* Bi3 Sb1 Te6, two-dimensional structure, in-plane εxx = εyy = -1.2%: PET-OMat-S (machine-learned potential) strain energy 1.868 meV per atom, mean normal membrane stress (tension positive) -0.757 N/m
* rutile SnO2, at 4 GPa: PBEsol atomic volume 11.9 A^3/atom; vs expt.: SnO2 (P42/mnm) at ambient pressure: volume = 11.91 Å³/atom (diffraction)
* geikielite (MgTiO3) (R-3): MACE-MPA-0 (machine-learned potential) elastic stiffness coefficient c44 72.83 GPa
* Ga2 In2 Se3 Te1 (Cm, #8), (100) in-plane biaxial strain of +3%: PBE+D3(BJ) maximum first-shell Se–neighbour separation r_max 2.719 Å, εzz (z normal to the (100) plane) -2.298 %
* Ga1 In1 Lu2 O6 (P-3m1, #164): WC computed bandgap energy 1.11 eV
* Ir1 Li2 O6 Os1 (R-3, #148): revTPSS computed bandgap energy 0.00 eV
* Ge2 Hf1 Si2 Ti1 (C2, #5): r2SCAN calculated density 7.451 g/cm³, average nearest-neighbor distance ⟨dNN⟩ 2.624 Å, lattice constant a 5.018 Å, lattice parameter b 8.610 Å, c 5.074 Å, interaxial angle β in the conventional cell 119.6 deg
* Ge1 Si1 Ti2 (P-6m2, #187), (0001) plane strained biaxially by -2.4%, remaining dimensions unchanged: r2SCAN lowest zone-centre optic mode frequency (negative when imaginary) 196.6 1/cm